Simulation summary

r²SCAN predicts that cubic ZrRu<sub>2</sub>Si [Fm-3m] (-1% [001] uniaxial strain) has a volume of 15 Å3/atom.
LDA predicts that tetragonal LuScTa<sub>2</sub>O<sub>8</sub> [I-4m2] has a volume of 13 Å3/atom.
PBEsol+D3(BJ) predicts that orthorhombic ordered In<sub>0.75</sub>Ga<sub>0.25</sub>As [Pmm2] has a volume of 26 Å3/atom.
GGA-PBEsol predicts that WPtCu [P4/nmm] has a volume of 14 Å3/atom.
HSE predicts that tetragonal NaAgGa<sub>2</sub>Te<sub>4</sub> [I-4] has a volume of 33 Å3/atom.
GGA-PBEsol gives tetragonal ordered Rb<sub>0.5</sub>K<sub>1.5</sub>Po [P-4m2] a volume of 49 Å3/atom.
Experiment gives Ti2S (Pnnm) a volume of 14.72 Å³/atom (diffraction). PET-OMAD-S (machine-learned potential) predicts that hexagonal Ti<sub>2</sub>S [P6<sub>3</sub>/mmc] has a volume of 15 Å3/atom.
LDA gives orthorhombic Tl<sub>3</sub>H<sub>2</sub>F [Immm] (external pressure of 1.5 GPa) a volume of 17 Å3/atom.